{"formula": "monoclinic GeO8SiZr2", "sg": "C2/m", "xc": "vdW-DF-C09", "directionally averaged hole effective mass (harmonic mean) [m₀]": 1.737}
{"formula": "orthorhombic Y-Fe-Ni compound Y2Fe5Ni5", "sg": "Amm2", "case": "+1% biaxial strain parallel to (001)", "xc": "DFT-PBE", "net spin moment [μB/atom]": 1.14}
{"formula": "trigonal ordered Sc0.25In0.75N", "sg": "P3m1", "case": "-1.6% biaxial strain parallel to (0001)", "xc": "PET-MAD-S 1.6 (machine-learned potential)", "total energy per atom referenced to zero strain [meV/atom]": 6.004, "mean in-plane normal stress in the tension-positive convention [GPa]": -3.979}
{"formula": "rhombohedral copper aluminum boride (CuAl2B6)", "sg": "R-3m", "xc": "DFT-PBEsol", "theoretical E_gap [eV]": 0.00}
{"formula": "proustite (silver orthothioarsenite)", "case": "uniaxial strain ε = -1.5% along [0001]", "lab value": "unstrained Ag3AsS3 (R3c): volume = 20.83 Å³/atom (35 K, diffraction)", "xc": "SevenNet-l3i5 (machine-learned potential)", "remark": "doubtful: it relaxed to a cell whose proportions differ from the given one's by over 8%", "V/N [Å³/atom]": 23.0}
{"formula": "cubic sodium lithium zirconium oxide (NaLiZr4O8)", "sg": "F-43m", "xc": "PET-OMat-S (machine-learned potential)", "softest optical mode frequency at q = 0 (negative if unstable) [cm-1]": 86.82}
{"formula": "orthorhombic gold selenide (AuSe2)", "sg": "Pnnm", "xc": "DFT-PBE", "theoretical E_gap [eV]": 0.00}
{"formula": "tetragonal ordered Ge0.1Si0.9", "sg": "I-4", "xc": "DFT-PBE", "density [g/cm³]": 2.608, "average nearest-neighbour interatomic distance [Å]": 2.372, "unit-cell parameter a [Å]": 8.685, "c-axis lattice parameter [Å]": 5.493, "mean Ge-site bond distance (CN = 4) [Å]": 2.419}
{"formula": "trigonal Mg3SSe2", "sg": "P3m1", "case": "uniaxial strain ε = -1.5% along [11-20]", "xc": "GW (G0W0 from PBE)", "theoretical E_gap [eV]": 3.83}
{"formula": "ZnGeN2", "sg": "P21/c", "case": "+2% uniaxial strain along [100], other dimensions held", "lab value": "unstrained ZnGeN2 (Pna21): band gap = 3.4 eV (photoluminescence)", "xc": "DFT-PBE", "theoretical lowest direct band-gap energy E_dir [eV]": 1.395}
{"formula": "tetragonal AlAs2Ga2N", "sg": "I-4m2", "xc": "PET-OMAD-S (machine-learned potential)", "V/N [Å³/atom]": 18.4}
{"formula": "BaSnS2", "sg": "P21/c", "case": "-1% uniaxial strain along [010]", "xc": "DFT-PBEsol", "CBM effective mass [m₀]": 0.34}
{"formula": "rhombohedral Nb-Mo compound NbMo3", "sg": "R-3m", "xc": "PET-OMAD-S (machine-learned potential)", "softest optical mode frequency at q = 0 (negative if unstable) [cm-1]": 161.8}
{"formula": "tetragonal ordered Sc0.75Al0.25N", "sg": "P4/mmm", "xc": "DFT-PBEsol", "remark": "doubtful: the gap is so narrow that the bands may be crossed or inverted", "theoretical lowest direct band-gap energy E_dir [eV]": 0.017}
{"formula": "rhombohedral Al2As4Ga3Sb", "sg": "R3m", "xc": "DFT (LDA)", "remark": "doubtful: it includes the strain energy of another functional's geometry", "formation energy per atom [eV/atom]": -0.33}
{"formula": "LiMg2Zn", "sg": "Fm-3m", "xc": "MACE-MPA-0 (machine-learned potential)", "V/N [Å³/atom]": 18.0}
{"formula": "SrTiRu2Si2", "sg": "P4mm", "xc": "MACE-MPA-0 (machine-learned potential)", "elastic stiffness constant C44 [GPa]": 11.99, "polycrystalline Poisson's ratio ν (Hill average)": 0.324, "longitudinal wave velocity of the polycrystalline aggregate [km s⁻¹]": 4.430, "speed of sound (shear waves, polycrystal) [km s⁻¹]": 2.263, "Debye temperature Θ_D from the average sound velocity [K]": 277.8}
{"formula": "1T-titanium(IV) telluride", "lab value": "volume = 26.76 Å³/atom (diffraction)", "xc": "MACE-MPA-0 (machine-learned potential)", "V/N [Å³/atom]": 27.9}
{"formula": "Ga3PAs2", "sg": "Imm2", "xc": "GFN1-xTB (tight binding)", "softest optical mode frequency at q = 0 (negative if unstable) [cm-1]": 64.54}
{"formula": "SnSSe", "sg": "R3m", "xc": "PBE+D3(BJ)", "density of states within about 0.2 eV of the Fermi energy [states/eV per atom]": 0.325, "mean magnitude of the group velocity on the Fermi surface [10⁵ m/s]": 5.606}
{"formula": "chalcopyrite magnesium silicon diphosphide", "lab value": "band gap = 2.34 eV (chalcopyrite, UV-vis-NIR transmittance)", "xc": "GW (G0W0 from PBE)", "theoretical lowest direct band-gap energy E_dir [eV]": 1.942}
{"formula": "InGa3B4O12", "sg": "R32", "case": "-2.4% biaxial strain in the (0001) plane, other dimensions held", "xc": "HSE06@PBE", "theoretical lowest direct band-gap energy E_dir [eV]": 4.783}
{"formula": "Cl6GeHg", "case": "two-dimensional (2D) nanosheet", "xc": "PBE+SOC", "remark": "doubtful: it includes the strain energy of another functional's geometry", "formation energy per atom [eV/atom]": -0.80}
{"formula": "hexagonal BiEu3P", "sg": "P-6m2", "xc": "DFT-PBE", "formation energy per atom [eV/atom]": -0.77}
{"formula": "2H-SnS2", "sg": "P-3m1", "case": "-1% biaxial strain in the (0001) plane", "xc": "DFT (LDA)", "V/N [Å³/atom]": 21.5}
{"formula": "orthorhombic lead bismuth niobium oxide (Pb2BiNbO6)", "sg": "Pmm2", "xc": "r2SCAN+rVV10", "CBM effective mass [m₀]": 0.54}
{"formula": "Cu2TaCo3", "sg": "Cm", "xc": "PET-OMat-S (machine-learned potential)", "Voigt–Reuss–Hill shear modulus [GPa]": 62.90, "E_Hill [GPa]": 167.9, "polycrystalline Poisson's ratio ν (Hill average)": 0.335, "longitudinal wave velocity of the polycrystalline aggregate [km s⁻¹]": 4.821, "speed of sound (shear waves, polycrystal) [km s⁻¹]": 2.401, "Debye temperature Θ_D from the average sound velocity [K]": 347.5}
{"formula": "InSc2AlN4", "sg": "P-4m2", "case": "+1.5% biaxial strain in the (001) plane, other dimensions held", "xc": "AM05", "CBM effective mass [m₀]": 0.30}
{"formula": "cubic Li-Pb compound Li3Pb", "sg": "Fm-3m", "xc": "DFT-PBE", "density of states within about 0.2 eV of the Fermi energy [states/eV per atom]": 0.327, "mean magnitude of the group velocity on the Fermi surface [10⁵ m/s]": 8.247, "Voigt–Reuss–Hill shear modulus [GPa]": 16.44, "E_Hill [GPa]": 40.55, "elastic stiffness constant C11 [GPa]": 33.59, "elastic stiffness constant C12 [GPa]": 21.17}
{"formula": "B2 PtSc", "xc": "DFT-PBE", "remark": "doubtful", "density of states within about 0.2 eV of the Fermi energy [states/eV per atom]": 0.571, "mean magnitude of the group velocity on the Fermi surface [10⁵ m/s]": 7.763}
{"formula": "orthorhombic ditantalum pentoxide (Ta2O5)", "sg": "Pmm2", "case": "-3% biaxial strain parallel to (001)", "lab value": "unstrained Ta2O5 (rhombic): density = 8.2 g/cm³", "xc": "DFT-r2SCAN", "unit-cell parameter a [Å]": 3.724, "unit-cell edge length b [Å]": 7.114, "c-axis lattice parameter [Å]": 6.336, "density [g/cm³]": 8.743, "average nearest-neighbour interatomic distance [Å]": 1.909, "shortest O–neighbor distance in the first coordination shell [Å]": 1.887}
{"formula": "cubic Ti-W compound TiW", "sg": "Pm-3m", "case": "-1% biaxial strain parallel to (001)", "xc": "DFT-PBE", "remark": "without LO-TO splitting", "top zone-centre optical mode [cm-1]": 247}